DFT results

Within BEEF-vdW, Ga (space group R-3m) (-2.25% biaxial strain in the (0001) plane) is found to have a mean atomic volume of 23 Å3/atom. In the lab, unstrained Ga (Cmcm) shows a volume of 18.63 Å³/atom (220 K, diffraction).
Hg₂Cd₂Te₃S (space group P1, triclinic) (-2% uniaxial deformation along [001]) was studied in r2SCAN, where its mean atomic volume equals 33 Å3/atom.
Within MS2, PbGe₃ (space group P4̄m2, tetragonal) (+1% biaxial strain parallel to (110)) is found to have a mean atomic volume of 27 Å3/atom.
Within r2SCAN, In₃ScSr₂O₈ (space group R3̄m, rhombohedral) is found to have a mean atomic volume of 15 Å3/atom.
Within TM, InN (space group F-43m) (at 5 GPa) is found to have a mean atomic volume of 15 Å3/atom. Experimentally, InN (P63mc) at ambient pressure has a volume of 15.39 Å³/atom (diffraction).
Within GAM, Al₂Cu₄Y (space group I4/mmm, tetragonal) (-3.6% biaxial strain parallel to (001)) is found to have a mean atomic volume of 14 Å3/atom.
AlAuGeSe₄ (space group I4̄, tetragonal) was studied in LDA, where its mean atomic volume equals 23 Å3/atom.
Within HSE06, Co₈W₂NbTa (space group P3m1, trigonal) (-1.5% uniaxial deformation along [11̄00]) is found to have a mean atomic volume of 12 Å3/atom.
HgCd₂Mg₃Se₆ (space group P3m1, trigonal) was studied in HSE06, where its mean atomic volume equals 28 Å3/atom.
Within r²SCAN+rVV10, Ni₂Co₃Si₅ (space group P4/mmm, tetragonal) is found to have a mean atomic volume of 11 Å3/atom.
Within MACE-MPA-0+D3(BJ) (machine-learned potential), GeH4 (space group I-43m) is found to have a mean atomic volume of 15 Å3/atom.
Within PET-MAD-S 1.6 (machine-learned potential), PtTi₅ (space group Cmmm, orthorhombic) (+2% uniaxial deformation along [010]) is found to have a mean atomic volume of 17 Å3/atom.
Au₃V (space group P6₃/mmc, hexagonal) was studied in r2SCAN, where its mean atomic volume equals 17 Å3/atom.
Within SevenNet-0 (machine-learned potential), L12 Cu3Au (space group Pm-3m) is found to have a mean atomic volume of 13 Å3/atom. As measured, it has a volume of 13.08 Å³/atom (diffraction).
Within r²SCAN+D3(BJ), C₄HClN₂S₂ (space group P2₁/c, monoclinic) is found to have a mean atomic volume of 16 Å3/atom. Measurements on C4HClN2S2 (P21/c) find a volume of 16.40 Å³/atom (100 K, diffraction).
Within HSE06, rhombohedral barium bismuth oxide (-1% uniaxial deformation along [0001]) is found to have a mean atomic volume of 16 Å3/atom. In experiments on unstrained BaBiO3 (R-3), the volume is 16.58 Å³/atom (diffraction).
Zn₂AuMgGe (space group I4mm, tetragonal) was studied in PET-OMat-S (machine-learned potential), where its mean atomic volume equals 18 Å3/atom.
Within MACE-MPA-0 (machine-learned potential), CdCu₄Sc (space group F4̄3m, cubic) is found to have a mean atomic volume of 15 Å3/atom.
Within MACE-MPA-0 (machine-learned potential), Al₅Ni₃PtCo (space group P4mm, tetragonal) (18% unlike-species pairs, P4mm ordering) is found to have a mean atomic volume of 12 Å3/atom.
cubic FeBaO₃ was studied in PBEsol, where its mean atomic volume equals 12 Å3/atom. As measured, FeBaO3 (R3m) has a volume of 13.08 Å³/atom (293 K, diffraction).
Within LDA, Cu₂PtPdO₄ (space group P2/m, monoclinic) (-3% uniaxial deformation along [001]) is found to have a mean atomic volume of 11 Å3/atom.
Within PET-MAD-S 1.6 (machine-learned potential), Pb₃Ba (space group R3̄m, rhombohedral) (+1.5% uniaxial deformation along [0001]) is found to have a mean atomic volume of 35 Å3/atom.
Ga₄Ti₃ (space group Immm, orthorhombic) was studied in SevenNet-l3i5 (machine-learned potential), where its mean atomic volume equals 16 Å3/atom.
Within PET-MAD-S 1.6 (machine-learned potential), Ga₂Zn₃Se₆ (space group R3, rhombohedral) (-1% biaxial strain parallel to (101̄0)) is found to have a mean atomic volume of 24 Å3/atom.
Within LC-ωPBE, elemental silicon-III (+1.5% uniaxial deformation along [110]) is found to have a mean atomic volume of 18 Å3/atom. Experiment gives unstrained Si (Ia-3) a volume of 18.26 Å³/atom (diffraction).
Within PBEsol, GaZnY (space group Imm2, orthorhombic) (-3% uniaxial deformation along [001]) is found to have a mean atomic volume of 19 Å3/atom.
Within PET-OMat-S+D3(BJ) (machine-learned potential), GaSb₃S₃Te₃ (space group Pm, monoclinic) is found to have a mean atomic volume of 27 Å3/atom.
Zr₂HfS₅Te (space group P1, triclinic) (67% unlike-species pairs, P1 ordering) was studied in PET-OMat-S+D3(BJ) (machine-learned potential), where its mean atomic volume equals 23 Å3/atom.
La2Rh4CoBi3 (space group P-4m2) was studied in N12, where its mean atomic volume equals 21 Å3/atom.
Within PBEsol, BeLiP (space group P6₃/mmc, hexagonal) is found to have a mean atomic volume of 14 Å3/atom. When BeLiP (P4/nmm) is measured, the volume is 13.15 Å³/atom (diffraction).
VHfBaSrO₆ (space group F4̄3m, cubic) (ISPIN = 1) was studied in PBEsol, where its mean atomic volume equals 13 Å3/atom.
Bi₄Ta₃Hf₂ (space group Cm, monoclinic) was studied in r2SCAN, where its mean atomic volume equals 24 Å3/atom.